Calculated properties

r2SCAN+D3(BJ)-ATM predicts that As substituting for Se (3-fold site) in Bi2Se3O10 (C2/c) (1 in 6) has a substitution energy of -0.23 eV.
SevenNet-0 (machine-learned potential) gives a Zr_Y center in PdYGe2 (No. 11) (site fraction 1/8) a substitution energy of 0.97 eV.
PET-MAD-S 1.6 (machine-learned potential) gives In substituting for Al (5-fold site) in BaAl4 (I4/mmm) (under -1.5% of biaxial strain in the (001) plane, 1 in 20) a substitution energy of -0.10 eV.
DFT (PBEsol) gives a Cl_i^{0} center in MnAgLi2Cl6 (No. 1) (30-atom supercell, referenced to the pure elements) a formation enthalpy of 1.17 eV.
MACE-MPA-0 (machine-learned potential) predicts that Sn3Pb2SrSe9 (No. 5) (remark: doubtful: it relaxed to a cell whose proportions differ from the given one's by over 8%) has a mean atomic volume of 33.4 A^3/atom.
rVV10 gives Co2HfSi2 (I4/mmm) a mean density of states in a window of roughly ±0.4 eV centred on E_F of 0.553 states/eV per atom.
HSE06 hybrid DFT predicts that the (100) surface of Cs2CaCl2I2 (I4/mmm) (5.4 Å film) has a calculated bandgap of 4.97 eV.
r2SCAN meta-GGA gives Zn6Au8TiHf (No. 65) a volumetric mass density of 13.99 g/cm³, a mean distance to the closest neighbouring atom of 2.743 angstrom, a lattice parameter a of 6.785 angstrom, a b lattice parameter of 13.23 angstrom, a c of 5.802 angstrom and a mean bond length at the Ti site for 12-fold coordination of 2.917 angstrom.
PBEsol+D3 predicts that the (100) surface of Cu2LuSi2 (No. 139) (7.7 Å thick film) (remark: doubtful: it includes the strain energy of another functional's geometry) has a surface energy γ of 2.30 J m⁻².
DFT-LDA gives Co4Si5 (No. 11) a mean density of states in a window of roughly ±0.4 eV centred on E_F of 0.370 states/eV per atom.
DFT (PBEsol) predicts that the (010) surface of AgBa (No. 62) (9.7 Å thick film) has a surface energy γ of 0.53 J m⁻².
r2SCAN meta-GGA gives Li2PtF6 (P42/mnm) a calculated bandgap of 3.09 eV.
sX-LDA predicts that the (010) surface of SrLiAs (No. 62) (11.2 Å thick film) has an electron affinity χ of 2.14 eV.
DFT (PBEsol) gives MgSc2O (R3m) a θ_D^el of 344.3 K.
WC gives ZrTiCoPd (P4mm) a calculated bandgap of 0.00 eV.
PET-MAD-S 1.6 (machine-learned potential) gives Cd4ZnBeTe6 (No. 8) a S-wave velocity of the polycrystalline material of 1.744 km/s and a θ_D^el of 184.2 K.
HSE06 hybrid DFT predicts that a Vac_Ca^{0} center in In3Ca (No. 194) (24-atom supercell, Ca-rich conditions) (remark: doubtful: it includes the strain energy of another functional's geometry) has a formation enthalpy of 1.75 eV.
DFT (PBEsol) predicts that the (100) surface of AlIr2NbCa (No. 119) (4.1 Å thick film) has a mean density of states in a window of roughly ±0.2 eV centred on E_F of 0.830 states/eV per atom.
r2SCAN meta-GGA predicts that the (11-20) surface of NiPdCo4 (No. 187) (3.8 Å thick film) has a mean density of states in a window of roughly ±0.2 eV centred on E_F of 0.788 states/eV per atom, a degree of spin polarisation around E_F of -68.82 % and a highest spin moment of any atom of 2.171 μB.
r2SCAN meta-GGA gives a La_Pt^{0} center in Pt2LaSrP2 (No. 194) (48-atom supercell, referenced to the pure elements) a formation enthalpy of 2.54 eV.
r2SCAN+SOC predicts that the (001) surface of GaPdY (No. 62) (3.8 Å thick film) has an E_vac − E_F of 2.80 eV.
vdW-DF-cx predicts that perovskite lanthanum yttrium oxide (remark: doubtful: it includes the strain energy of another functional's geometry) has a ΔH_f of -3.74 eV per atom.
HSE06 hybrid DFT predicts that the (11-20) surface of Mo3Ta4 (No. 160) (11.3 Å thick film) has a mean density of states in a window of roughly ±0.2 eV centred on E_F of 0.678 states/eV per atom.
PBEsol+U gives the (010) surface of In2MnNiO6 (P21/c) (10.6 Å film) a highest spin moment of any atom of 3.034 μB.
PET-OMat-S (machine-learned potential) predicts that CoRuZrSc (No. 216) has a ΔH_f of -0.50 eV per atom.
MACE-MPA-0 (machine-learned potential) gives the (001) surface of UMoC2 (Pnma) (11.0 Å film) a surface energy γ of 2.87 J m⁻².
DFT (PBEsol) gives Zn4Cu5Ag (No. 123) a mean atomic volume of 12.6 A^3/atom.
HSE06+D3 gives lizardite (Mg3H4Si2O9) (No. 157) a lattice parameter a of 5.294 angstrom, a c of 7.234 angstrom, a volumetric mass density of 2.621 g/cm³, a mean distance to the closest neighbouring atom of 1.389 angstrom and a mean interlayer spacing ⟨d⟩ of 7.234 angstrom. Experimentally, it has a = 5.325, c = 7.259 Å (diffraction) and a density of 2.55 g/cm³ (lizardite).
r2SCAN meta-GGA predicts that a Se_Te center (site 1 of 3) in CdMgSTe (No. 156) (site fraction 1/12) has a lattice parameter a of 4.333 angstrom, a c of 21.15 angstrom, an average distance from the dopant site to its 4 nearest neighbors of 2.635 angstrom and a relative change in volume per atom of -0.938 %.
r2SCAN meta-GGA gives a neutral Zn vacancy (6-fold site) in MgZn3Sn2O8 (Imm2) (28-atom cell) (remark: doubtful) a net μ_spin per cell of 2 μB.
r2SCAN+rVV10 predicts that the (100) surface of Sn2CuPdLa (No. 129) (6.7 Å thick film) has an E_vac − E_F of 4.08 eV.
optB88-vdW gives a Vac_La^{0} center (14-fold site) in La4Mg3 (No. 65) (28-atom supercell, Mg-rich conditions) (remark: doubtful: it includes the strain energy of another functional's geometry) a formation enthalpy of 1.17 eV.